GGA-PBEsol gives cubic antiperovskite Ca$_3$NSb (lattice fixed to that of Ca$_3$NBi) a calculated energy band gap of 0.36 eV.

PW91 predicts that an isolated sheet of GeSb$_2$SeTe$_3$ (both in-plane lattice constants changed by +1.2%) (remark: doubtful) has an ionization potential of 5.08 eV.

r²SCAN gives defect chalcopyrite HgGa$_2$Se$_4$ (under biaxial strain of -2% in the (001) plane) a (001) out-of-plane strain of 2.224 %.

SevenNet-l3i5 (machine-learned potential) predicts that ZnHfF$_6$ (space group Fm$\bar{3}$m, No. 225) has a B$_0$ of 87 GPa.

rev-vdW-DF2 predicts that SnZnS$_2$ (space group P$\bar{6}$m2, No. 187) has a mass density of 3.691 g/cm³, a mean nearest-neighbour (NN) spacing of 2.428 Å, a lattice parameter a of 3.840 Å, a unit-cell parameter c of 17.49 Å and an average distance from the Zn site to its 3 nearest neighbors of 2.220 Å.

GGA-PBEsol predicts that an isolated sheet of TaSe$_2$ (uniaxially strained by -3% along a shortest lattice vector) has a density of electronic states g(E) within roughly 0.2 eV on either side of the Fermi level of 0.790 states/eV per atom, a strain energy per atom of 10.28 meV/atom and a uniaxial stress (tension positive) of -3.151 N/m.

GGA-PBE gives melilite-type Ba$_2$CoSi$_2$O$_7$ (ferromagnetic (100) planes stacked antiferromagnetically) a maximum local spin moment of 2.471 μB.

Measurements on WO2 (P21/c) find a volume of 11.09 Å³/atom (diffraction). GGA-PBE predicts that rutile WO$_2$ (space group P4$_2$/mnm, No. 136) has an atomic volume of 11.1 Å3/atom.

HSE gives ordered In$_{0.25}$Sc$_{0.75}$N (space group Pmm2, No. 25) (under biaxial strain of +1% in the (001) plane) a calculated minimum vertical band gap of 2.452 eV.

PET-OMAD-S (machine-learned potential) predicts that SnSi3C2Ge2 (space group P3m1) has a Hill shear modulus of 56.19 GPa, a VRH-averaged elastic modulus E of 143.1 GPa, a C$_{11}$ of 172.6 GPa, a C$_{12}$ of 64.64 GPa, a C$_{13}$ of 60.37 GPa and a C$_{33}$ of 239.2 GPa.

In the lab, PbSb2O6 (P-31m) at ambient pressure shows a volume of 14.54 Å³/atom (diffraction). PET-OMat-S (machine-learned potential) gives PbSb2O6 (space group R-3m) (at 4.5 GPa) an atomic volume of 13.0 Å3/atom.

GGA-PBEsol gives InGeSbTe$_4$ (space group I$\bar{4}$m2, No. 119) a density of electronic states g(E) within roughly 0.2 eV on either side of the Fermi level of 0.390 states/eV per atom.

PBE+D3(BJ) predicts that ZnHgI4 (space group P-4m2) (-2.4% uniaxial strain along [100]) has a lowest ω$_{opt}$(Γ) (< 0 if imaginary) of 13.01 cm⁻¹ and an average electronic part of the relative permittivity of 5.381.

LDA gives PbMoSe$_4$ (space group P3m1, No. 156) a formation energy of -0.11 eV/atom.

r²SCAN predicts that ordered Si$_{0.5}$Ge$_{0.5}$ (space group Cm, No. 8) has a lowest ω$_{opt}$(Γ) (< 0 if imaginary) of 97.22 cm⁻¹.

As measured, TiYO3 (Pnma) at ambient pressure has a volume of 11.55 Å³/atom (293 K, diffraction). GGA-PBE predicts that TiYO$_3$ (space group P3m1, No. 156) (pressure: 10 GPa) has an atomic volume of 11.3 Å3/atom.